According to rev-vdW-DF2, a (11-20) film of ScInN2 (about 8 Å thick ({110} on the underlying cubic axes), with As for the outermost N) has a work function of 4.54 eV.
According to r²SCAN, orthorhombic ThSi (#62) has a unit-cell edge length a of 7.972 Å, a lattice parameter b of 4.136 Å and a c lattice constant of 5.919 Å. Experiment gives it a = 7.88, b = 4.15, c = 5.89 Å (diffraction, on the paper's own axes).
According to MS2, cubic GeSb (#225) (remark: doubtful: it includes the strain energy of another functional's geometry) has a ΔE_f of 0.10 eV/atom.
According to PBE, a Bi atom occupying a Ge lattice site (site 2 of 4) in monoclinic ordered Ge0.8Si0.2 (#12) (sublattice concentration 1/24) has a unit-cell edge length a of 7.082 Å, a lattice parameter b of 4.082 Å, a c lattice constant of 16.69 Å, a mean dopant-site bond length (CN = 4) of 2.741 Å and a relative change in volume per atom of 3.203 %.
According to HSE03, NaCu7O4 (C2/m) has a theoretical maximum gap around the Fermi energy of 2.095 eV and a theoretical E_gap (HOMO-LUMO) of 2.095 eV.
According to MACE-MPA-0 (machine-learned potential), tetragonal PtPdSi (#119) (remark: doubtful) has a ΔE_f of -0.70 eV/atom.
At the PBE0 level, a neutral Se self-interstitial in monoclinic BiSb3Se3Te3 (#8) (30 atoms/cell) shows a theoretical maximum gap around the Fermi energy of 0.795 eV and a theoretical E_gap (HOMO-LUMO) of 0.795 eV.
According to PET-MAD-S 1.6 (machine-learned potential), the (100) surface of NaAlSi (P4/nmm) (8.2 Å film) has a γ_surf of 0.70 J m-2.
According to LDA, an isolated sheet of orthorhombic BN (#42) (1-layer slab) has an EA of 1.57 eV. Experimentally, BN (cubic, F-43m) has an electron affinity of -0.3 eV.
According to r²SCAN, Si5CGe4 (Imm2) (remark: doubtful: it includes the strain energy of another functional's geometry) has a ΔE_f of 0.14 eV/atom.
According to PBEsol, a neutral Pb vacancy in BaPbNb2O6 (P4/mmm) (40-atom cell) has a DOS within ~0.4 eV of E_F of 0.242 states/eV per atom.
According to PBE, the (0001) surface of rhombohedral TiW4 (#166) (film thickness 4.6 Å) has a DOS within ~0.2 eV of E_F of 1.334 states/eV per atom.
According to vdW-DF2, an isolated sheet of rhombohedral GeSb2Te4 (#160) (1-layer slab) (remark: doubtful) has an EA of 4.84 eV.
According to LDA, the (100) surface of ε-Ag3Sn (film thickness 4.8 Å) has a DOS within ~0.2 eV of E_F of 0.452 states/eV per atom.
According to revPBE, an isolated sheet of CuAl2S4 (remark: doubtful) has a work function of 6.59 eV.
At the r²SCAN level, the (001) surface of cubic RhSn (#198) (film thickness 5.1 Å) shows a DOS within ~0.2 eV of E_F of 0.491 states/eV per atom.